Computed values

| Formula | Space group | System | Functional | Remark | Result | lab value |
|---|---|---|---|---|---|---|
| Cu4RhTi | F-43m | - | SevenNet-l3i5 (machine-learned potential) | - | lowest optical phonon at the zone centre (negative if imaginary) 84.67 cm⁻¹ | - |
| SnSr3Te4 | Pmm2 | +2% strain along the [001] axis, no transverse cell relaxation | PET-OMat-S (machine-learned potential) | - | energy relative to the unstrained cell 2.246 meV/atom; uniaxial stress, positive in tension 0.959 GPa | - |
| ordered HgSe0.5S0.25Te0.25 | I-42m | - | PET-OMat-S (machine-learned potential) | - | elastic constant C44 21.04 GPa; Poisson's ratio (Hill average) 0.350; longitudinal speed of sound in a polycrystal 2.795 km/s; transverse speed of sound in a polycrystal 1.343 km/s; elastic Debye temperature 142.8 K | - |
| bismuth niobate | C2/c | +1.5% biaxial strain parallel to (010) | SevenNet-l3i5 (machine-learned potential) | - | volume 14 Å³ per atom | unstrained BiNbO4 (P-1): volume = 13.55 Å³/atom (diffraction) |
| Hg7S2Te5 | R3m | - | Stillinger-Weber (force field) | - | lowest optical phonon at the zone centre (negative if imaginary) 17.00 cm⁻¹ | - |
| Cd3AuCa | I4mm | - | DFT (PBEsol) | - | lowest optical phonon at the zone centre (negative if imaginary) 62.89 cm⁻¹ | - |
| GaRu3 | Pm-3m | - | PBEsol+DMFT | - | largest lasting moment of a d shell in the paramagnet 0.279 μB; largest instantaneous moment of a d shell 1.584 μB; mass enhancement of the quasiparticles 1.360 | - |
| Co3Si | Pm-3m | magnetic moments reversed on every other (111) plane | hybrid DFT (HSE06) | doubtful: it includes the strain energy of another functional's geometry | energy relative to the ferromagnetic start 190.0 meV per Co atom | - |